YRuB [No. 189]
functional: PBEsol
density ρ: 7.662 g/cm^3
average nearest-neighbor distance: 2.497 Å
unit cell dimension a: 6.665 Å
lattice parameter c: 3.393 Å
average distance from the Y site to its 11 nearest neighbors: 2.785 Å

WMoN$_2$ [No. 156], P3m1 configuration, 6% heteroatomic pairs
functional: PBEsol
density ρ: 12.91 g/cm^3
average nearest-neighbor distance: 2.147 Å
unit cell dimension a: 2.833 Å
lattice parameter c: 22.78 Å

FeO [No. 12]
functional: PBE
density ρ: 5.890 g/cm^3
average nearest-neighbor distance: 1.989 Å
unit cell dimension a: 9.198 Å
unit cell dimension b: 3.982 Å
lattice parameter c: 5.820 Å
lattice angle β of the conventional cell: 108.2 deg
measured: FeO (cubic, Fm-3m): density = 5700 kg/m³ (298 K)

Rb$_2$CoSe$_2$ [No. 72]
functional: PBEsol
remark: not the ground state
density ρ: 4.295 g/cm^3
average nearest-neighbor distance: 2.778 Å
unit cell dimension a: 7.139 Å
unit cell dimension b: 13.53 Å
lattice parameter c: 6.207 Å
average distance from the Rb site to its 10 nearest neighbors: 3.567 Å

InGaO$_2$ [No. 160]
functional: PBE+D3(BJ)
density ρ: 5.925 g/cm^3
average nearest-neighbor distance: 2.043 Å
unit cell dimension a: 3.270 Å
lattice parameter c: 19.66 Å
average distance from the O site to its 3 nearest neighbors: 2.043 Å

Si$_3$Ge$_3$N$_8$ [No. 146]
functional: PBEsol
density ρ: 4.707 g/cm^3
average nearest-neighbor distance: 1.765 Å
unit cell dimension a: 9.376 Å
lattice parameter c: 5.757 Å
average distance from the Si site to its 4 nearest neighbors: 1.761 Å

IrPdSi$_2$ [No. 31]
functional: r2SCAN
density ρ: 10.15 g/cm^3
average nearest-neighbor distance: 2.397 Å
unit cell dimension a: 3.510 Å
unit cell dimension b: 5.447 Å
lattice parameter c: 6.070 Å
average distance from the Pd site to its 10 nearest neighbors: 2.653 Å

rutile NbO$_2$ [No. 136]
functional: PBEsol
density ρ: 5.932 g/cm^3
average nearest-neighbor distance: 2.012 Å
unit cell dimension a: 4.924 Å
lattice parameter c: 2.883 Å
average distance from the Nb site to its 6 nearest neighbors: 2.043 Å
measured: density = 5.9 g/cm³ (rutile type), a = 4.82, c = 2.98 Å (C4 (rutile type))

VFe$_2$Al [No. 225], ε$_{biax}$ = +2% in the (110) plane
functional: PBE
density ρ: 6.556 g/cm^3
average nearest-neighbor distance: 2.470 Å
minimum first-shell distance around Fe: 2.467 Å
longest Fe–neighbour distance in the first coordination sphere: 2.531 Å
out-of-plane strain normal to (110): -1.267 %

orthorhombic GeS
functional: rev-vdW-DF2
density ρ: 4.176 g/cm^3
average nearest-neighbor distance: 2.461 Å
unit cell dimension a: 10.56 Å
unit cell dimension b: 3.685 Å
lattice parameter c: 4.277 Å
average distance from the S site to its 3 nearest neighbors: 2.465 Å
measured: density = 4.24 g/cm³ (orthorhombic), a = 10.47, b = 3.641, c = 4.297 Å (diffraction, on the paper's own axes)

TiWSi4 [F222]
functional: PBE
density ρ: 6.860 g/cm^3
average nearest-neighbor distance: 2.515 Å
unit cell dimension a: 4.685 Å
unit cell dimension b: 8.305 Å
lattice parameter c: 8.561 Å
average distance from the W site to its 10 nearest neighbors: 2.672 Å

Pb$_2$Cd$_2$SnSe$_5$ [No. 160]
functional: r2SCAN
density ρ: 7.271 g/cm^3
average nearest-neighbor distance: 2.955 Å
unit cell dimension a: 4.206 Å
lattice parameter c: 51.56 Å
average distance from the Se site to its 6 nearest neighbors: 2.977 Å

KScZr$_2$O$_6$ [No. 123]
functional: PBE
density ρ: 4.374 g/cm^3
average nearest-neighbor distance: 2.198 Å
unit cell dimension a: 4.082 Å
lattice parameter c: 8.258 Å
average distance from the Zr site to its 6 nearest neighbors: 2.070 Å

InLi₂Nd [Fm3̄m]
functional: PBE
remark: not the ground state
density ρ: 5.113 g/cm^3
average nearest-neighbor distance: 3.065 Å
unit cell dimension a: 7.078 Å
average distance from the Nd site to its 8 nearest neighbors: 3.065 Å

MoNiSi [No. 216]
functional: PBE
density ρ: 6.904 g/cm^3
average nearest-neighbor distance: 2.426 Å
unit cell dimension a: 5.602 Å
average distance from the Ni site to its 8 nearest neighbors: 2.426 Å

CdPtF$_6$ [No. 148]
functional: PBE
density ρ: 5.816 g/cm^3
average nearest-neighbor distance: 2.004 Å
unit cell dimension a: 5.329 Å
lattice parameter c: 14.68 Å
average distance from the Cd site to its 6 nearest neighbors: 2.269 Å
measured: density = 6.28 g/cm³ (LiSbF6 type, powder), a = 5.118, c = 14.623 Å (diffraction)